First-principles data

At the HISS level, NbRu2RhAl2 in P2/m, monoclinic shows a DOS near EF (about ±0.4 eV) of 0.090 states/eV per atom.
According to DFT-PBEsol, ZrPtGe in F-43m, cubic (remark: without LO-TO splitting) has a highest phonon wavenumber at q = 0 (without LO–TO splitting) of 213 1/cm.
At the RS-DDH level, ScIn2AlN4 in Cmmm (at 1.5 GPa) shows a calculated bandgap of 2.0 eV.
At the BLYP level, Li2GeS3 in Imm2, orthorhombic (remark: doubtful) shows a me* of 0.47 m_0.
At the DFT-PBEsol level, ZnSnSb2 in I-42d shows an E_f of 0.0 eV/atom.
According to DFT (LDA), LiHgSBr in P3m1, trigonal has a volume of 24 Å3/atom.
According to PET-OMat-S (machine-learned potential), Ga5AlP6 in C222, orthorhombic has a volume of 21 Å3/atom.
At the DFT-r2SCAN level, BaIr2Co in R3m shows a DOS near EF (about ±0.2 eV) of 0.545 states/eV per atom, an average Fermi velocity of 3.992 10⁵ m/s, a spin polarisation near the Fermi level of -22.91 % and a maximum local spin moment of 1.885 Bohr magnetons.
According to PET-OMAD-S (machine-learned potential), In5Al2P4As3 in R3m, rhombohedral has a bulk modulus of 63 GPa.
According to PBEsol+DMFT, Cu3Au-type Mn3Ge has a maximum dynamically screened moment of a d shell in the paramagnetic state of 2.836 Bohr magnetons and a largest equal-time local magnetic moment of any d shell of 3.200 Bohr magnetons.
At the GFN1-xTB (tight binding) level, Al4P2AsSb in Amm2, orthorhombic (+1.5% biaxial strain in the (001) plane) shows a volume of 22 Å3/atom.
At the DFT-HSE06 level, HgMg3Se3Te in P3m1, trigonal shows a unit-cell parameter a of 4.349 Å, a c lattice constant of 13.99 Å, a D_calc of 4.624 g/cm3, an average nearest-neighbor distance of 2.627 Å, a shortest bond length from Hg to its first coordination sphere of 2.670 Å and a longest Hg–neighbour distance in the first coordination sphere of 2.769 Å.
According to SCAN+rVV10, Mg2BeHgTe4 in P-42m, tetragonal has an orientationally averaged effective hole mass (harmonic average) of 0.278 m_0 and a ΔH_mix relative to Be3HgTe4 (P-43m) and Mg3HgTe4 (P-43m) of 15.89 meV/atom.
At the vdW-DF-C09 level, BaPbMo2O8 in I-4 shows a me* of 1.29 m_0.
As measured, PdCu (Pm-3m) has a volume of 13.34 Å³/atom (diffraction). According to DFT-r2SCAN, L10 PdCu in P4/mmm, tetragonal has a volume of 13 Å3/atom.
At the r2SCAN+D3(BJ) level, Li2Ta3Nb3O16 in C2, monoclinic (remark: doubtful: it includes the strain energy of another functional's geometry) shows an E_f of -3.0 eV/atom.